| Compound | Space group | Case | Functional | Remark | ω_max(Γ) [1/cm] | experiment |
|---|---|---|---|---|---|---|
| Na4HF3 | No. 221 | - | r2SCAN meta-GGA | without LO-TO splitting | 832 | - |
| Ga2TeSe | No. 187 | - | DFT-LDA | without LO-TO splitting | 299 | - |
| BaCd2N2 | P-3m1 | - | GGA-PBEsol | without LO-TO splitting | 358 | - |
| rubidium thallium indium bromide Rb2TlInBr4 | No. 10 | using the K2TlInBr4 cell parameters | GGA-PBEsol | without LO-TO splitting | 103 | - |
| zirconium disulfide | No. 166 | 1.5 GPa | PET-OMAD-S+D3(BJ) (machine-learned potential) | without LO-TO splitting | 340 | ZrS2 (P-3m1) at ambient pressure: highest zone-centre phonon 335 cm⁻¹ (Raman at room temperature) |
| aluminum phosphide | No. 136 | +1.5% equibiaxial strain in (100) | SG4 | without LO-TO splitting | 454 | - |
| Hg2Zn2STe3 | No. 6 | 2 GPa | GGA-PBEsol | without LO-TO splitting | 258 | - |
| LaYPd2Ga2 intermetallic | No. 164 | - | MACE-MPA-0 (machine-learned potential) | without LO-TO splitting | 179 | - |